Calculated properties

* Co7Ir (No. 123): DFT (PBEsol) atomic volume 11 Å³ per atom
* Al2GeSe (I-42d), -2.4% biaxial strain in the (001) plane: DFT (PBEsol) atomic volume 23 Å³ per atom
* Sn3O4 (tritin tetraoxide) (No. 14), -1.5% uniaxial deformation along [001]: r²SCAN+rVV10 atomic volume 16 Å³ per atom
* Ca2H3Br (No. 164): DFT (PBEsol) atomic volume 14 Å³ per atom
* MgNiC2 (No. 129): DFT (PBEsol) atomic volume 10 Å³ per atom
* K2LiScBr6 (I4/m): PET-OMat-S (machine-learned potential) atomic volume 31 Å³ per atom
* PdNi2Co2In (No. 156): SevenNet-l3i5 (machine-learned potential) atomic volume 13 Å³ per atom
* C4H6N4O4 (No. 148): r²SCAN+D3(BJ) atomic volume 9 Å³ per atom; vs measured: volume 9.41 Å³/atom (293 K, diffraction)
* Sr2Au3Ag4 (No. 69), +0.75% uniaxial deformation along [001]: MACE-MPA-0 (machine-learned potential) atomic volume 23 Å³ per atom
* InOBr (indium oxide bromide) (No. 59): rev-vdW-DF2 atomic volume 22 Å³ per atom
* ordered Sn3.5Ge2.5Pb (No. 8): r2SCAN meta-GGA atomic volume 31 Å³ per atom
* KRhAu3C6N6 (No. 149): vdW-DF2 atomic volume 20 Å³ per atom
* Mn3IrRhSe8 (No. 8), pressure: 2 GPa: DFT (PBEsol) (remark: not the ground state) atomic volume 18 Å³ per atom
* Pd3PtNi6 (No. 6), ordering with Pm symmetry, 18% of pairs unlike: EAM (force field) atomic volume 13 Å³ per atom
* VRu8 (No. 139): r2SCAN meta-GGA atomic volume 14 Å³ per atom
* MgPb3S2SeTe (No. 107): PET-MAD-S 1.6 (machine-learned potential) atomic volume 28 Å³ per atom
* Hf2CrMn3 (No. 166), (10-10) in-plane biaxial strain of +2.4%: PET-OMat-S (machine-learned potential) atomic volume 15 Å³ per atom
* Y2Zn17 (R-3m): DFT (PBEsol) atomic volume 15 Å³ per atom; vs measured: volume 16.07 Å³/atom (diffraction)
* GeSi2O6 (No. 21), (001) in-plane biaxial strain of +0.8%: PET-OMAD-S (machine-learned potential) atomic volume 15 Å³ per atom
* cubic SrSnO3 (Pm-3m): LAK atomic volume 14 Å³ per atom; vs measured: SrSnO3 (Pnma): volume 13.07 Å³/atom (diffraction)
* C4Cl3CoO4Si (No. 146): r²SCAN+rVV10+SOC atomic volume 18 Å³ per atom
* Pb4SnSeTe4 (I4/mmm): GFN1-xTB (tight binding) atomic volume 29 Å³ per atom
* NaLiNb2S4 (P-3m1): DFT (PBEsol) atomic volume 16 Å³ per atom
* beta-lutetium disilicate, pressure: 3 GPa: DFT (PBEsol) atomic volume 12 Å³ per atom; vs measured: Lu2Si2O7 (C2/m) at ambient pressure: volume 12.51 Å³/atom (293 K, diffraction)
* Mo2ReS4Se2 (No. 8): r²SCAN+D3(BJ) atomic volume 19 Å³ per atom
* TiAl5TaCr2 (No. 8): PET-OMat-S (machine-learned potential) atomic volume 15 Å³ per atom
* Zr6C2O (No. 136): r²SCAN+rVV10 atomic volume 17 Å³ per atom
* Co3Si (Pmmn): PET-OMat-S (machine-learned potential) atomic volume 11 Å³ per atom
* Zr3PtPdNiCd3 (No. 189): DFT (PBEsol) atomic volume 18 Å³ per atom
* SnHgSe2 (No. 122): DFT-LDA atomic volume 32 Å³ per atom
* ordered CuMg0.25Cd0.75Bi (No. 215): DFT-LDA atomic volume 21 Å³ per atom
* Mn3Pt2Fe3 (No. 166), pressure: 4.5 GPa: PET-OMat-S (machine-learned potential) (remark: not the ground state) atomic volume 13 Å³ per atom